ZrCu2Si2 (I4/mmm) | PBEsol | bulk modulus B0: 158 GPa
Li4SrBi2 (R-3m), (11-20) slab, 11.9 Å thick layer | HSE12+SOC | valence band maximum below the vacuum level: 3.82 eV
Cs3Au2I (P4/mmm), Au-site Zn (ZnAu), Zn doping level: 12.5% | HSE06 | theoretical HOMO-LUMO gap: 0.000 eV
Fe2Hf3Si4 (C2/m), (0 1 0) slab, 3.9 Å thick layer | HSE06 | work function: 4.26 eV
Sc8C3N (R-3m), neutral Sc-site vacancy (VSc) (next to 2 C and 1 N), supercell of 24 atoms | HSE03 | electronic DOS in a window of about ±0.4 eV centered on the Fermi energy: 0.484 states/eV per atom
HgZn4S3Se2 (Imm2), (100) surface, 3.9 Å film | HSE06 | electron affinity: 3.38 eV
Li4SrAs2 (R-3m), (11-20) slab, 4.4 Å thick layer | SCAN (remark: doubtful: it includes the strain energy of another functional's geometry) | surface energy: 0.69 J/m^2
BaAlBO3F2 (P-62c), O-site As (AsO), 1/18 substitution | PBEsol | net spin magnetization integrated over the cell: 1 μB | largest local spin magnetic moment μ_spin: 0.237 μB
BaHfP2 (R-3m), (11-20) slab, 3.9 Å thick layer | r²SCAN | electron affinity: 2.57 eV
CsZn2BO3Cl2 (R32), O-site N (NO), 1/12 substitution | r²SCAN | net spin magnetization integrated over the cell: 1 μB | largest local spin magnetic moment μ_spin: 0.505 μB
Ruddlesden–Popper Sr3Ti2O7 (I4/mmm) | DD-r2SCANH | theoretical widest band gap in the vicinity of the Fermi level: 3.904 eV | theoretical HOMO-LUMO gap: 3.904 eV; vs observed: band gap = 3.44 eV (powder, 295 K, diffuse reflectance)
Ti2Rh (I4/mmm), (110) surface, 4.3 Å film | r²SCAN | average nearest-neighbor distance ⟨dNN⟩: 2.503 Å | film thickness (nucleus to nucleus): 2.032 Å | closest atom–atom distance: 2.503 Å
Sc7CoBr12 (R-3), Se substituting for Br (site 1 of 2), 8.33% Se | HSE06 | theoretical HOMO-LUMO gap: 0.731 eV | net spin magnetization integrated over the cell: 1 μB | largest local spin magnetic moment μ_spin: 0.979 μB
InGaSb2 (C222), Cd substituting for In, 1 in 8 | r²SCAN | electronic DOS in a window of about ±0.4 eV centered on the Fermi energy: 0.360 states/eV per atom
Ba3Ti4O9 (R-3m), neutral Ba-site vacancy (VBa) (9-fold site), 32-atom supercell, referenced to the pure elements | r2SCAN+rVV10 | formation energy E_f: 1.84 eV
Rh2O3 (Pbcn), (100) surface, 3.6 Å film | PBEsol | work function: 4.61 eV
MgAgBi (F-43m), (1 1 0) slab, 21.1 Å thick layer | LDA | work function: 4.30 eV
Ni6InSn (P-6m2) | r²SCAN | length of lattice vector a: 5.268 Å | lattice constant c: 4.193 Å | ρ_calc: 9.649 g cm⁻³ | average nearest-neighbor distance ⟨dNN⟩: 2.530 Å | Ni–neighbour distance averaged over the 12 closest atoms: 2.605 Å
Hf3TaSiC (Aem2) | HISS | theoretical band-gap energy: 0.00 eV
La2AgGa2 (C2/m), neutral Ga-site vacancy (VGa) (9-fold site), 30-atom supercell, referenced to the pure elements | HSE06 (remark: doubtful: it includes the strain energy of another functional's geometry) | formation energy E_f: 1.93 eV
Bi4Sb2S2Te7 (P1), Bi-site Sn (SnBi) (site 3 of 4), 1/8 substitution | MACE-MPA-0+D3(BJ) (machine-learned potential) | substitutional energy: -0.04 eV
Sr2ZrTiO6 (I4/m), (1 0 0) slab, 8.4 Å thick layer | rigid-ion Morse (force field) | surface energy: 1.72 J/m^2
Sc2CoGa, thin film exposing the (110) face, roughly 9 Å in thickness, outermost Ga sites occupied by Al | PBEsol | electronic DOS in a window of about ±0.2 eV centered on the Fermi energy: 0.937 states/eV per atom
MgZr6Bi2 (P-62m), (10-10) slab, 20.2 Å thick layer | LDA | work function: 3.33 eV
Y2Ir4CuP3 (P-4m2), neutral P-site vacancy (VP) (4-fold site), supercell of 40 atoms | r²SCAN | electronic DOS in a window of about ±0.4 eV centered on the Fermi energy: 0.340 states/eV per atom
PbSn5Te6 (C2/m), (0 1 0) slab, 20.1 Å thick layer | LDA (remark: doubtful: the gap is so narrow that the bands may be crossed or inverted) | theoretical smallest direct gap: 0.114 eV
Hf4SeS (P-6m2), neutral S-site vacancy (VS), supercell of 24 atoms | MVS | electronic DOS in a window of about ±0.4 eV centered on the Fermi energy: 0.464 states/eV per atom
OsTlO3 (R-3), (10-11) slab, 9.0 Å thick layer | r²SCAN | valence band maximum below the vacuum level: 3.89 eV
chalcopyrite copper aluminum sulfide, Cu-site Li (LiCu), 1/10 substitution | PBEsol | substitutional energy: -1.74 eV
BaCdO2 (Pnma), (0 0 1) slab, 11.9 Å thick layer | HSE06 | theoretical band-gap energy: 2.67 eV
Pb7S5Se2 (R-3m), neutral S-site vacancy (VS) (site 3 of 3), 42-atom supercell, referenced to the pure elements | HSE06 (remark: doubtful: it includes the strain energy of another functional's geometry) | formation energy E_f: 2.32 eV
WNi7 (P-6m2), Ni-site Pd (PdNi) (site 3 of 3), 1/21 substitution | r²SCAN | length of lattice vector a: 5.032 Å | lattice constant c: 4.096 Å | mean distance between the dopant and its 12 nearest neighbours: 2.563 Å | change in average atomic volume: 1.832 %